Mn₃Cu₃Se₈ (space group R3̄m, #166) (120° spin configuration) was studied in DFT-LDA, where its largest spin moment on one atom equals 2.179 μB and its energy relative to the parallel start equals 26.53 meV per Mn atom. As measured, UCu2Si2 (I4/mmm) has an ordered moment of 2 μB (for U, neutron powder diffraction). Within r²SCAN, UCu₂Si₂ (space group I4/mmm, #139) is found to have a largest spin moment on one atom of 2.359 μB. ErSb₂O₄Cl (space group P4/mmm, #123) was studied in BLYP+U, where its largest spin moment on one atom equals 2.801 μB. Within HSE, LiNdSe₂ (space group R3̄m, #166) is found to have a largest spin moment on one atom of 2.991 μB.